Ga2PAs (Cm), +2% biaxial strain in the (010) plane | GW (G0W0@r²SCAN) | theoretical energy gap: 1.8 eV [experiment: unstrained Ga2PAs (alloy, F-43m): band gap 2.0 eV (300 K)]